* zinc-blende AlSb, using the r2SCAN-rVV10 relaxed structure: r2SCAN+rVV10 with independent particles and r2SCAN+rVV10's gap, where absorption reaches 1 per μm (remark: by direct transitions alone, 0.73 eV above the indirect gap) calculated optical bandgap 2.17 eV; vs experimental value: band gap 1.65 eV (indirect)
* rhombohedral Sb2Te3: BLYP (remark: it relaxed far from the starting structure; the highest polar mode's) long-wavelength transverse optical (TO) phonon frequency 144 1/cm
* NbFeSb half-Heusler: r2SCAN0 net magnetization 0.00 Bohr magnetons per atom
* Na2CdGe2Se6 (Cc), using the r2SCAN-rVV10 relaxed structure: LAK calculated band gap 2.20 eV
* A15 Zr3Au (Pm-3n): r2SCAN0 E_form -0.36 eV atom⁻¹
* chalcopyrite ZnSiP2: r2SCAN+rVV10 isotropic shear modulus 59.8 GPa, Young's modulus (isotropic average) 149 GPa, Poisson's ratio of a randomly oriented polycrystal 0.242, C11 151 GPa, C12 65.1 GPa, C13 70.6 GPa
* C14 HfMn2 (P63/mmc): HSEsol lattice parameter along the a axis 5.331 Å, length of lattice vector c 8.483 Å; vs experimental value: a = 5.007, c = 8.237 Å (MgZn2 type (C14))
* SrBi2O6 (P-31m): revTPSS volume 16.4 Å³/atom; vs experimental value: volume 15.77 Å³/atom (diffraction)
* YAuGe (P63mc): r2SCAN+D4 volume 20.7 Å³/atom; vs experimental value: volume 20.52 Å³/atom (diffraction)
* LaAl (Cmcm): r2SCAN+rVV10 E_form -0.47 eV atom⁻¹
* CsLaP4O12 (P21): r2SCANh E_form -2.70 eV atom⁻¹
* L12 FePd3: PBEsol net magnetization 1.07 Bohr magnetons per atom; vs experimental value: net moment 1.1 μB/atom (reduced to 0 K, by magnetic induction measurements)
* monoclinic GeP (C2/m), using the r2SCAN-rVV10 relaxed structure: LC-ωPBE calculated min. direct gap 5.56 eV; vs experimental value: band gap 0.9 eV
* CsGdCdSe3 (Cmcm): r2SCAN0 E_form -1.69 eV atom⁻¹
* NaCrSi2O6 (C2/c): r2SCAN+rVV10 E_form -2.82 eV atom⁻¹
* NaCl-type SrTe: r²SCAN volume 37.7 Å³/atom
* chalcopyrite CuGaSe2 (I-42d): r²SCAN lattice parameter along the a axis 5.608 Å, length of lattice vector c 11.097 Å; vs experimental value: a = 5.618 Å
* monoclinic Ga2O3, structure relaxed with r2SCAN+D4: r²SCAN optical dielectric constant 3.76; vs experimental value: electronic permittivity 3.57 (β)
* Tl2BiP2S7 (C2/c): HSE06+D3 (remark: D3 may have made this false) volume 24.9 Å³/atom; vs experimental value: volume 25.30 Å³/atom (175 K, diffraction)
* Ba2Cu3O4Cl2 (I4/mmm): vdW-DF-cx lattice parameter along the a axis 5.510 Å, length of lattice vector c 13.713 Å; vs experimental value: a = 5.514, c = 13.824 Å (polycrystal, 298 K, XRD Rietveld refinement)
* α-Zn3P2 (P42/nmc): HSE06 lattice parameter along the a axis 8.094 Å, length of lattice vector c 11.400 Å; vs experimental value: a = 8.11, c = 11.47 Å (Zn3P2 type)
* rutile MnF2 (P42/mnm): PBE+U maximum phonon frequency at Γ with the non-analytical term correction 456 1/cm
* L12 CoPt3: LAK C33 268 GPa, C44 108 GPa, C66 108 GPa; vs experimental value: C44 102 GPa (L12 ordered (Cu3Au type), single crystal, 300 K, inelastic neutron scattering)
* Sr2SnS3F2 (Pnma): rev-vdW-DF2 volume 20.8 Å³/atom; vs experimental value: volume 20.79 Å³/atom (diffraction)
* orthorhombic Cr7C3: PET-OMATPES (a learned potential that was trained on r2SCAN), at its own relaxed structure and not DFT's volume 9.2 Å³/atom; vs experimental value: volume 9.63 Å³/atom (diffraction)
* InBr3 (C2/m): RPBE E_form -0.84 eV atom⁻¹; vs experimental value: formation enthalpy -428.9 kJ/mol, or -1.111 eV/atom (298.15 K)
* 1T-PtS2: revPBE+D3 lattice parameter along the a axis 3.573 Å, length of lattice vector c 4.447 Å; vs experimental value: a = 3.537 Å (CdI2 type)
* Pd(IO3)2 (Pbca): HSE06+D3 volume 14.4 Å³/atom; vs experimental value: volume 14.76 Å³/atom (293 K, diffraction)
* W5B21 (P63/m): MS2 E_form -0.19 eV atom⁻¹
* delta-TiN: r2SCAN-L (remark: the same as its TO mode, since it is a metal in this method) longitudinal optical phonon frequency at the Γ point 518 1/cm
* FeGe2 (I4/mcm): HSE06+D3 (remark: in its own antiferromagnetic order) net magnetization 0.00 Bohr magnetons per atom
* chalcopyrite CdSnP2 (I-42d), using the r2SCAN-rVV10 relaxed structure: G0W0 from r2SCAN calculated min. direct gap 1.22 eV; vs experimental value: band gap 1.2 eV